Calculated properties

compound, symmetry, system, expt., theory, remark, result
WTiCs2Br6, "P-3m1, #164", on the lattice of Cs2TiWI6, -, DFT (PBE), -, mean nearest-neighbor separation 2.942 Å; mean bond length between the Br site and its 2 nearest neighbours 2.701 Å
tetragonal PdBi2, -, -2.4% biaxial strain in the (001) plane, -, PBE+D3(BJ), without LO-TO splitting, top zone-centre optical mode 112 cm⁻¹
ordered AlTe0.5Se0.5, "R3m, #160", +1.5% shear strain between [11-20] and [0001], -, PBE+D3(BJ), -, calculated electronic band gap 0.97 eV
hcp In, -, -, -, r2SCAN meta-GGA, -, lowest zone-center optical phonon frequency (negative if imaginary) 20.68 cm⁻¹
PtIr, "R-3m, #166", -, -, DFT (PBEsol), -, average volume per atom 14.5 Å3/atom
Bi4MoFeCa2, "P-4m2, #115", at 6 GPa, -, PET-OMat-S (machine-learned potential), -, average volume per atom 24.0 Å3/atom
Co2SrAs2, "I4/mmm, #139", +4.5% shear strain between [001] and [110], -, MACE-MPA-0 (machine-learned potential), -, E(ε) − E(0) 3.420 meV/atom; tangential stress 1.336 GPa
AuCu3-type Sn3Th, "Pm-3m, #221", -1% biaxial strain in the (001) plane, unstrained Sn3Th (Pm-3m): volume = 26.31 Å³/atom (diffraction), PET-MAD-S 1.6 (machine-learned potential), -, average volume per atom 26.0 Å3/atom